According to DFT (r2SCAN), CuVO3 (Im-3) has an E<sub>form</sub> of -1.84 eV per atom.
According to DFT (r2SCAN), Fe2Co3Al (P-3m1) has an E<sub>form</sub> of -0.34 eV per atom.
At the r²SCAN+U level, Fe<sub>3</sub>O<sub>2</sub>(BO<sub>3</sub>) (Pbam) shows an E<sub>form</sub> of -1.91 eV per atom.
According to DFT (r2SCAN), CaB<sub>2</sub>C<sub>6</sub> (Amm2) has an E<sub>form</sub> of -0.20 eV per atom.
At the DFT (r2SCAN) level, Ba<sub>2</sub>CuOsO<sub>6</sub> (I4/mmm) shows an E<sub>form</sub> of -1.95 eV per atom.
At the DFT (r2SCAN) level, Ni<sub>2</sub>PdP (Cmcm) shows an E<sub>form</sub> of -0.49 eV per atom.
At the DFT (r2SCAN) level, MgBeO2 (P3121) shows an E<sub>form</sub> of -2.83 eV per atom.
According to DFT (r2SCAN), Cu<sub>2</sub>InAlSe<sub>4</sub> (I-4) has an E<sub>form</sub> of -0.65 eV per atom.
In the lab, W2C (hexagonal) shows a formation enthalpy of -26.4 kJ/mol (298 K). At the DFT (r2SCAN) level, ε-Fe2N-type W<sub>2</sub>C shows an E<sub>form</sub> of 0.01 eV per atom.
At the DFT (r2SCAN) level, Ti2S3 (C2/m) shows an E<sub>form</sub> of -1.62 eV per atom.
According to r²SCAN+U, angelellite (Fe<sub>4</sub>O<sub>3</sub>(AsO<sub>4</sub>)<sub>2</sub>) has an E<sub>form</sub> of -1.59 eV per atom.
According to DFT (r2SCAN), Y11Rh4In9 (Cmmm) has an E<sub>form</sub> of -0.78 eV per atom.
At the optB86b-vdW level, InAsTe<sub>3</sub> (R3m) shows an E<sub>form</sub> of -0.12 eV per atom.
Experiment gives RuGa (Pm-3m) a formation enthalpy of -70.8 kJ/mol (give or take 0.024, by direct synthesis calorimetry). At the DFT (r2SCAN) level, B2 RuGa (Pm-3m) shows an E<sub>form</sub> of -0.33 eV per atom.
At the DFT (r2SCAN) level, ZnInGaO<sub>4</sub> (R3m) shows an E<sub>form</sub> of -1.88 eV per atom.
According to DFT (r2SCAN), Li<sub>2</sub>CaGeO<sub>4</sub> (I-42m) has an E<sub>form</sub> of -2.45 eV per atom.
At the DFT (r2SCAN) level, MnAl<sub>5</sub> (P-62m) shows an E<sub>form</sub> of -0.09 eV per atom.
At the DFT (r2SCAN) level, SrPdIn<sub>3</sub> (I4mm) shows an E<sub>form</sub> of -0.59 eV per atom.
According to DFT (r2SCAN), TmPd5As (P4/mmm) has an E<sub>form</sub> of -0.78 eV per atom.
At the DFT (r2SCAN) level, BiCu3Mn4O12 (Im-3) shows an E<sub>form</sub> of -1.56 eV per atom.
At the DFT (r2SCAN) level, InV<sub>2</sub>O<sub>6</sub> (C2/m) shows an E<sub>form</sub> of -2.36 eV per atom.
At the DFT (r2SCAN) level, Li<sub>2</sub>InAlS<sub>4</sub> (I-4) shows an E<sub>form</sub> of -1.30 eV per atom.
According to DFT (r2SCAN), Mn4Fe2Ga3 (C2/m) has an E<sub>form</sub> of -0.14 eV per atom.
According to r²SCAN+rVV10, CuTaF<sub>6</sub> (R-3) has an E<sub>form</sub> of -2.92 eV per atom.
According to DFT (r2SCAN), Ti<sub>3</sub>TaN (Pm-3m) has an E<sub>form</sub> of -0.80 eV per atom.
At the DFT (r2SCAN) level, ZrIrSi (Pnma) shows an E<sub>form</sub> of -1.20 eV per atom.
At the DFT (r2SCAN) level, CaPt<sub>2</sub>Si<sub>2</sub> (P4/nmm) shows an E<sub>form</sub> of -1.01 eV per atom.
According to r²SCAN+U, CaFeF<sub>5</sub> (P2<sub>1</sub>/c) has an E<sub>form</sub> of -3.32 eV per atom.
According to r²SCAN+rVV10, BaMnSnS4 (Fdd2) has an E<sub>form</sub> of -1.29 eV per atom.
At the DFT (r2SCAN) level, Hf<sub>3</sub>ZrO (Cm) shows an E<sub>form</sub> of -1.14 eV per atom.
According to DFT (r2SCAN), LaAg<sub>2</sub>Al<sub>3</sub> (P6/mmm) has an E<sub>form</sub> of -0.41 eV per atom.
At the DFT (r2SCAN) level, Mn<sub>4</sub>FeGe<sub>3</sub> (P-31m) shows an E<sub>form</sub> of -0.18 eV per atom.